Calculated properties

Compound	Symmetry	Case	Method	Result	experimental value
YbCo2	Fd-3m	-	DFT (PBEsol)	lattice parameter a 7.004 angstrom	a = 7.114 Å (polycrystal, powder X-ray diffraction)
ordered Hf0.8Zr0.2S0.2Te1.8	Cm, monoclinic	-	r2SCAN+D3(BJ)	lattice parameter a 24.50 angstrom; unit-cell edge length b 3.936 angstrom; lattice constant c 9.607 angstrom; ρ_calc 7.276 g/cm^3; nearest-neighbor distance averaged over all atoms 2.808 angstrom; lattice angle β of the conventional cell 101.9 deg	-
BaSc4Al5	P4/mmm, tetragonal	Zn_Al defect (site 3 of 3), on 1 of 20 sublattice sites	DFT (r2SCAN)	lattice parameter a 3.487 angstrom; lattice constant c 17.82 angstrom; avg. dopant–NN distance (14 neighbors) 3.125 angstrom; volume change per atom -0.192 %	-
Rh2PdZn3	P4/mmm, tetragonal	-	DFT (r2SCAN)	lattice parameter a 3.007 angstrom; lattice constant c 8.985 angstrom; ρ_calc 10.39 g/cm^3; nearest-neighbor distance averaged over all atoms 2.586 angstrom; average distance from Pd to its 8 nearest neighbors 2.635 angstrom	-
InGa5P6	Pmm2, orthorhombic	-	hybrid DFT (HSE06)	lattice parameter a 3.911 angstrom; unit-cell edge length b 11.76 angstrom; lattice constant c 5.535 angstrom	-
NiZnAs	P4/nmm, tetragonal	-	DFT (r2SCAN)	lattice parameter a 3.943 angstrom; lattice constant c 5.527 angstrom; ρ_calc 7.690 g/cm^3; nearest-neighbor distance averaged over all atoms 2.451 angstrom; shortest interatomic contact 2.438 angstrom	-
AgCd2GaO4	I-42m, tetragonal	N_O defect, on 1 of 16 sublattice sites	DFT (r2SCAN)	lattice parameter a 5.154 angstrom; lattice constant c 8.905 angstrom; mean distance between the dopant and the closest atom 1.881 angstrom; volume change per atom -0.210 %	-
cinnabar-type mercuric oxide	-	Cu_Hg defect, on 1 of 12 sublattice sites	HSE06+D3	lattice parameter a 3.650 angstrom; lattice constant c 8.771 angstrom; avg. dopant–NN distance (2 neighbors) 1.882 angstrom; volume change per atom -2.727 %	-